{"compound": "orthorhombic tungsten ditelluride", "method": "vdW-DF-cx", "average volume per atom [Å3/atom]": 25.4}
{"compound": "inverse spinel magnesium ferrite", "space_group": "Imma, orthorhombic", "method": "r2SCAN+D3", "remark": "D3 may have made this false", "average volume per atom [Å3/atom]": 10.3, "experiment": "MgFe2O4 (P4122): volume 9.98 Å³/atom (diffraction)"}
{"compound": "cyanospinel potassium tetracyanocadmate", "method": "HSE06", "average volume per atom [Å3/atom]": 24.8, "experiment": "volume 24.06 Å³/atom (diffraction)"}
{"compound": "barium copper sulfur fluoride (BaCuSF)", "space_group": "P4/nmm, tetragonal", "method": "vdW-DF3-opt2", "average volume per atom [Å3/atom]": 18.7}
{"compound": "NaVSi2O6 pyroxene", "method": "SCAN", "average volume per atom [Å3/atom]": 10.6, "experiment": "volume 10.67 Å³/atom (diffraction)"}
{"compound": "B2 HoRh", "method": "OFR2", "average volume per atom [Å3/atom]": 19.1, "experiment": "volume 19.44 Å³/atom (diffraction)"}
{"compound": "titanite-type CaSi2O5", "method": "vdW-DF-cx", "average volume per atom [Å3/atom]": 10.1, "experiment": "volume 10.00 Å³/atom (diffraction)"}
{"compound": "Ba2BiInS5", "space_group": "Cmc2_1, orthorhombic", "method": "revPBE", "average volume per atom [Å3/atom]": 29.1, "experiment": "volume 27.36 Å³/atom (293 K, diffraction)"}
{"compound": "Ni3Sn-type lanthanum trialuminide", "method": "r2SCAN+rVV10", "average volume per atom [Å3/atom]": 22.2}
{"compound": "Ga2Sn2S5", "space_group": "Pna21", "method": "revPBE+D3", "average volume per atom [Å3/atom]": 22.4, "experiment": "volume 23.33 Å³/atom (diffraction)"}
{"compound": "NbCo3", "space_group": "P63mc", "method": "vdW-DF3-opt2", "average volume per atom [Å3/atom]": 12.1}
{"compound": "α-BaZn2As2", "method": "LAK", "average volume per atom [Å3/atom]": 24.4, "experiment": "volume 23.19 Å³/atom (diffraction)"}
{"compound": "A15 Ti3Au", "method": "BLYP", "average volume per atom [Å3/atom]": 17.3, "experiment": "volume 16.54 Å³/atom (diffraction)"}
{"compound": "GdCOB (Ca4GdO(BO3)3)", "space_group": "Cm, monoclinic", "method": "vdW-DF-cx", "average volume per atom [Å3/atom]": 12.4, "experiment": "volume 12.49 Å³/atom (diffraction)"}
{"compound": "Li2Pt3B", "space_group": "P4_332, cubic", "method": "RPBE", "average volume per atom [Å3/atom]": 13.6, "experiment": "volume 12.84 Å³/atom (diffraction)"}
{"compound": "iron pyroborate (Fe2B2O5)", "space_group": "P-1, triclinic", "method": "r2SCAN", "average volume per atom [Å3/atom]": 10.0}
{"compound": "CoS2", "space_group": "Pa-3", "method": "PBE0", "average volume per atom [Å3/atom]": 14.8, "experiment": "volume 14.16 Å³/atom (295 K, diffraction)"}
{"compound": "La5Si3", "space_group": "I4/mcm, tetragonal", "method": "LDA", "average volume per atom [Å3/atom]": 25.9, "experiment": "volume 28.05 Å³/atom (diffraction)"}
{"compound": "CrB-type ScSi", "space_group": "Cmcm", "method": "r2SCAN", "average volume per atom [Å3/atom]": 18.1}
{"compound": "perovskite KMgF3", "space_group": "Pm-3m", "method": "HSEsol", "average volume per atom [Å3/atom]": 12.4, "experiment": "volume 12.67 Å³/atom (diffraction)"}
{"compound": "tetragonal bismuth oxychloride", "space_group": "P4/nmm, tetragonal", "method": "r2SCAN", "average volume per atom [Å3/atom]": 19.2, "experiment": "volume 18.52 Å³/atom (diffraction)"}
{"compound": "ScMn2 Laves phase", "method": "vdW-DF2", "average volume per atom [Å3/atom]": 14.7}
{"compound": "YbIn3", "space_group": "Pm-3m", "method": "LAK", "average volume per atom [Å3/atom]": 26.0, "experiment": "volume 24.51 Å³/atom (diffraction)"}
{"compound": "vacancy-ordered double perovskite Cs2TeBr6", "space_group": "Fm-3m", "method": "optB86b-vdW", "average volume per atom [Å3/atom]": 35.8, "experiment": "volume 35.85 Å³/atom (diffraction)"}